Computed values

As measured, unstrained Tl3AsSe3 (R3m) has a = 9.87, c = 7.094 Å (single crystal) and a density of 7.83 g/cm³. We ran PBEsol on Tl3AsSe3 [R3m] (+2.25% [1-100] uniaxial strain) and found that its unit-cell parameter a is 9.957 Å, its unit-cell parameter c is 6.896 Å, its mass per unit volume is 7.862 g/cm^3, its average nearest-neighbour interatomic distance is 2.697 Å, its shortest Se–neighbor distance in the first coordination shell is 2.414 Å and its maximum first-shell Se–neighbour separation r_max is 2.416 Å.
As measured, C18H10Cl2O2S2 (P-1) has a = 3.861, b = 8.825, c = 11.232 Å (single crystal, 130 K, single-crystal X-ray diffraction, on the paper's own axes). We ran HSE06+D3 on C18H10Cl2O2S2 [P-1] (+1.5% [100] uniaxial strain) and found that its unit-cell parameter a is 4.001 Å, its b lattice parameter is 8.842 Å, its unit-cell parameter c is 11.14 Å, its mass per unit volume is 1.668 g/cm^3, its average nearest-neighbour interatomic distance is 1.264 Å and its shortest O–neighbor distance in the first coordination shell is 1.224 Å.